DFT results

crystal; space group; system; functional; result; experimental value
HfTiSi2; Pmm2; -; DFT-PBEsol; "a-axis lattice constant 3.680 angstrom; cell parameter along the b axis 14.60 angstrom; unit cell dimension c 4.797 angstrom; mass density 7.282 g cm⁻³; mean nearest-neighbour distance 2.570 angstrom"; -
titanium gallium tin germanide Ti₂Ga₂SnGe; P4mm, no. 99; ε_[110] = +0.5%, uniaxial; DFT-PBEsol; "a-axis lattice constant 4.045 angstrom; unit cell dimension c 6.473 angstrom; mass density 6.689 g cm⁻³; mean nearest-neighbour distance 2.648 angstrom; shortest Ti nearest-neighbour distance 2.729 angstrom; maximum distance from Ti to its first-shell neighbors 2.871 angstrom"; -
titanium zirconium molybdenum carbide Ti₂ZrMoC₄; C2/m, no. 12; -; DFT-r2SCAN; "a-axis lattice constant 10.38 angstrom; cell parameter along the b axis 3.135 angstrom; unit cell dimension c 5.433 angstrom; mass density 6.318 g cm⁻³; mean nearest-neighbour distance 2.178 angstrom; lattice angle β of the conventional cell 100.2 deg"; -
Cd5Hg3Te8; Cm; -; DFT-PBE; "a-axis lattice constant 30.64 angstrom; cell parameter along the b axis 4.687 angstrom; unit cell dimension c 8.094 angstrom; mass density 6.265 g cm⁻³; mean nearest-neighbour distance 2.860 angstrom; lattice angle β of the conventional cell 94.95 deg"; -
InGa₂PAs₂; Imm2, no. 44; -; DFT-r2SCAN; "a-axis lattice constant 4.059 angstrom; cell parameter along the b axis 12.14 angstrom; unit cell dimension c 5.755 angstrom; mass density 5.095 g cm⁻³; mean nearest-neighbour distance 2.423 angstrom"; -
scandium gallium aluminum nitride Sc₂GaAl₃N₆; Cm, no. 8; -; DFT-PBEsol; "a-axis lattice constant 11.66 angstrom; cell parameter along the b axis 3.254 angstrom; unit cell dimension c 7.646 angstrom; mass density 3.809 g cm⁻³; mean nearest-neighbour distance 1.923 angstrom; lattice angle β of the conventional cell 102.8 deg"; -
zirconium tantalum carbide ZrTaC₂; P4/mmm, no. 123; -1.6% biaxial strain parallel to (001); DFT-PBE; "a-axis lattice constant 3.193 angstrom; unit cell dimension c 4.592 angstrom; mass density 10.51 g cm⁻³; mean nearest-neighbour distance 2.258 angstrom; shortest Ta nearest-neighbour distance 2.258 angstrom; maximum distance from Ta to its first-shell neighbors 2.296 angstrom"; -
Cd₂PtZn intermetallic; P4/mmm, no. 123; -2.4% biaxial strain parallel to (001); DFT-PBEsol; "a-axis lattice constant 3.402 angstrom; unit cell dimension c 5.835 angstrom; mass density 11.94 g cm⁻³; mean nearest-neighbour distance 2.811 angstrom; shortest Pt nearest-neighbour distance 2.809 angstrom; maximum distance from Pt to its first-shell neighbors 2.917 angstrom"; -
PdAu intermetallic; R-3m, no. 166; +1% biaxial strain parallel to (0001); DFT-PBEsol; "a-axis lattice constant 2.861 angstrom; unit cell dimension c 13.62 angstrom; mass density 15.66 g cm⁻³; mean nearest-neighbour distance 2.807 angstrom; shortest Au nearest-neighbour distance 2.807 angstrom; maximum distance from Au to its first-shell neighbors 2.861 angstrom"; -
thortveitite-type Cd2As2O7; C2/m; -; DFT-PBE; "a-axis lattice constant 7.117 angstrom; cell parameter along the b axis 9.246 angstrom; unit cell dimension c 4.956 angstrom; mass density 5.067 g cm⁻³; mean nearest-neighbour distance 1.815 angstrom; lattice angle β of the conventional cell 102.0 deg"; a = 6.945, b = 9.037, c = 4.853 Å (X-ray diffraction, on the paper's own axes)
SnGe₂SiO₈; Imm2, no. 44; at 4 GPa; DFT-r2SCAN; "a-axis lattice constant 6.200 angstrom; cell parameter along the b axis 6.314 angstrom; unit cell dimension c 5.818 angstrom; mass density 6.125 g cm⁻³; mean nearest-neighbour distance 1.835 angstrom; shortest Si nearest-neighbour distance 1.777 angstrom"; -
GaAlNP; R3m, no. 160; -; DFT-PBE; "a-axis lattice constant 3.549 angstrom; unit cell dimension c 17.54 angstrom; mass density 3.689 g cm⁻³; mean nearest-neighbour distance 2.050 angstrom; shortest Ga nearest-neighbour distance 2.133 angstrom; maximum distance from Ga to its first-shell neighbors 2.355 angstrom"; -
W2SnMoSe4Te4; Cm; -; rev-vdW-DF2; "a-axis lattice constant 28.35 angstrom; cell parameter along the b axis 3.480 angstrom; unit cell dimension c 6.080 angstrom; mass density 7.890 g cm⁻³; mean nearest-neighbour distance 2.654 angstrom; lattice angle β of the conventional cell 98.72 deg"; -
GeSi₂N₄; R3m, no. 160; -; DFT (LDA); "a-axis lattice constant 5.551 angstrom; unit cell dimension c 13.67 angstrom; mass density 5.048 g cm⁻³; mean nearest-neighbour distance 1.836 angstrom; shortest Ge nearest-neighbour distance 1.841 angstrom; maximum distance from Ge to its first-shell neighbors 1.959 angstrom"; -
wurtzite lithium fluoride; P6₃mc, no. 186; +1% biaxial strain parallel to (11-20); DFT-PBEsol; "a-axis lattice constant 3.113 angstrom; unit cell dimension c 4.849 angstrom; mass density 2.138 g cm⁻³; mean nearest-neighbour distance 1.868 angstrom; shortest Li nearest-neighbour distance 1.868 angstrom; maximum distance from Li to its first-shell neighbors 1.881 angstrom"; unstrained LiF (Fm-3m): density = 2.64 g/cm³ (single crystal, 295.4 K)
Au7Ag3Sn2Bi3; P3m1; at 6 GPa; DFT-PBE; "a-axis lattice constant 4.556 angstrom; unit cell dimension c 18.53 angstrom; mass density 12.80 g cm⁻³; mean nearest-neighbour distance 2.809 angstrom; shortest Sn nearest-neighbour distance 2.763 angstrom; maximum distance from Sn to its first-shell neighbors 3.228 angstrom"; -
ordered AlP₀.₈₇₅As₀.₁₂₅; Cm, no. 8; +2% biaxial strain parallel to (010); DFT-PBEsol; "a-axis lattice constant 13.61 angstrom; cell parameter along the b axis 3.829 angstrom; unit cell dimension c 13.68 angstrom; mass density 2.399 g cm⁻³; mean nearest-neighbour distance 2.338 angstrom; shortest Al nearest-neighbour distance 2.396 angstrom"; -
yttrium ruthenium vanadium oxide YRu₂VO₇; C2/c, no. 15; -; PBE+U; "a-axis lattice constant 9.967 angstrom; cell parameter along the b axis 9.956 angstrom; unit cell dimension c 7.053 angstrom; lattice angle β of the conventional cell 134.6 deg"; -
indium gallium aluminum phosphide InGaAl₂P₄; P-42m, no. 111; ε_[001] = -3.6%, uniaxial; DFT-PBE; "a-axis lattice constant 5.690 angstrom; unit cell dimension c 5.398 angstrom; mass density 3.443 g cm⁻³; mean nearest-neighbour distance 2.405 angstrom; shortest In nearest-neighbour distance 2.530 angstrom; maximum distance from In to its first-shell neighbors 2.530 angstrom"; -
copper gallium aluminum oxide Cu₂GaAlO₄; P-3m1, no. 164; -; DFT-PBEsol; "a-axis lattice constant 2.907 angstrom; unit cell dimension c 11.36 angstrom; mass density 5.745 g cm⁻³; mean nearest-neighbour distance 1.873 angstrom"; -
calcium carbonate; Pnma, no. 62; -; DFT-r2SCAN; "a-axis lattice constant 6.601 angstrom; cell parameter along the b axis 8.517 angstrom; unit cell dimension c 4.443 angstrom; mass density 2.662 g cm⁻³; mean nearest-neighbour distance 1.504 angstrom; shortest O nearest-neighbour distance 1.283 angstrom"; a = 5.742, b = 4.963, c = 7.968 Å (diffraction, on the paper's own axes), density = 2930 kg/m³ (orthorhombic, 298 K)
willemite-II Si3N4; I-43d; -1% biaxial strain in the (111) plane; DFT-PBE; "a-axis lattice constant 6.454 angstrom; mass density 3.466 g cm⁻³; mean nearest-neighbour distance 1.744 angstrom; shortest N nearest-neighbour distance 1.742 angstrom; maximum distance from N to its first-shell neighbors 1.752 angstrom; (111) out-of-plane strain 0.436 %"; unstrained Si3N4 (β, P63/m): density = 3.1 g/cm³ (ceramic, hot-pressed)
ZrPtSi; Pnma; -3% biaxial strain in the (001) plane; DFT-PBEsol; "a-axis lattice constant 6.385 angstrom; cell parameter along the b axis 3.769 angstrom; unit cell dimension c 7.710 angstrom; mass density 11.26 g cm⁻³; mean nearest-neighbour distance 2.530 angstrom; shortest Pt nearest-neighbour distance 2.454 angstrom"; ZrPtSi (Pnma): a = 6.597, b = 3.902, c = 7.54 Å (powder XRD, on the paper's own axes)
tantalum platinum selenide TaPt₃Se₈; P2/m, no. 10; +2.4% biaxial strain parallel to (100); PBE+D3(BJ); "a-axis lattice constant 5.217 angstrom; cell parameter along the b axis 3.780 angstrom; unit cell dimension c 12.97 angstrom; mass density 9.077 g cm⁻³; mean nearest-neighbour distance 2.547 angstrom; shortest Se nearest-neighbour distance 2.525 angstrom"; -
Ti₂NbW₃Al₁₀ intermetallic; P4mm, no. 99; -; DFT (LDA); "a-axis lattice constant 3.820 angstrom; unit cell dimension c 16.39 angstrom; mass density 7.012 g cm⁻³; mean nearest-neighbour distance 2.702 angstrom; shortest Ti nearest-neighbour distance 2.701 angstrom; maximum distance from Ti to its first-shell neighbors 2.788 angstrom"; -
barium strontium titanium oxide Ba₂SrTi₃O₉; Pmm2, no. 25; ε_[001] = -3.6%, uniaxial; DFT-PBE; "a-axis lattice constant 4.008 angstrom; cell parameter along the b axis 12.02 angstrom; unit cell dimension c 3.998 angstrom; mass density 5.603 g cm⁻³; mean nearest-neighbour distance 2.099 angstrom; shortest Sr nearest-neighbour distance 2.701 angstrom"; -
vanadium tungsten sulfide VWS₄; P2₁/c, no. 14; at 5 GPa; DFT-PBE; "a-axis lattice constant 5.841 angstrom; cell parameter along the b axis 5.849 angstrom; unit cell dimension c 5.844 angstrom; mass density 6.043 g cm⁻³; mean nearest-neighbour distance 2.390 angstrom"; -
palladium nickel copper boride Pd₅Ni₂Cu₃B₂; F-43m, no. 216; -; DFT-PBE; a-axis lattice constant 10.56 angstrom; -
silver indium iodide AgInI₂; I4/mcm, no. 140; +1% biaxial strain parallel to (110); DFT-r2SCAN; "a-axis lattice constant 8.418 angstrom; unit cell dimension c 7.749 angstrom; mass density 5.765 g cm⁻³; mean nearest-neighbour distance 3.070 angstrom; shortest In nearest-neighbour distance 3.630 angstrom; maximum distance from In to its first-shell neighbors 4.209 angstrom"; -
B1 sodium fluoride; -; -; DFT-r2SCAN; "a-axis lattice constant 4.571 angstrom; mass density 2.919 g cm⁻³; mean nearest-neighbour distance 2.286 angstrom; shortest Na nearest-neighbour distance 2.286 angstrom; maximum distance from Na to its first-shell neighbors 2.286 angstrom"; a = 4.62 Å (298 K), density = 2.78 g/cm³ (villiaumite)
Zn₂PCl; P3m1, no. 156; -; PBE+D3(BJ); "a-axis lattice constant 3.960 angstrom; unit cell dimension c 6.540 angstrom; mass density 3.687 g cm⁻³; mean nearest-neighbour distance 2.340 angstrom; shortest Zn nearest-neighbour distance 2.256 angstrom; maximum distance from Zn to its first-shell neighbors 2.556 angstrom"; -
ordered Ta₅Ge₂.₅Si₀.₅; Fmm2, no. 42; +1.2% biaxial strain parallel to (001); DFT-PBEsol; "a-axis lattice constant 9.428 angstrom; cell parameter along the b axis 12.08 angstrom; unit cell dimension c 9.229 angstrom; mass density 13.91 g cm⁻³; mean nearest-neighbour distance 2.613 angstrom; shortest Ge nearest-neighbour distance 2.489 angstrom"; -